Compound  Space group  Case  Theory  Result  lab value
K₂SrC₂O₆  R3̄m, no. 166  -  WC  electron effective mass 0.70 m₀  -
RbScS₂  R3̄m, no. 166  -  DFT (PBEsol)  atomic volume 23.5 Å³ per atom  volume 23.98 Å³/atom (293 K, diffraction)
CaCN₂  R3̄m, no. 166  -  DFT (PBEsol)  K0 75 GPa  -
ordered In₀.₅Al₀.₅P  P3m1, no. 156  under biaxial strain of -1.5% in the (0001) plane  DFT (PBE)  atomic volume 23.0 Å³ per atom  -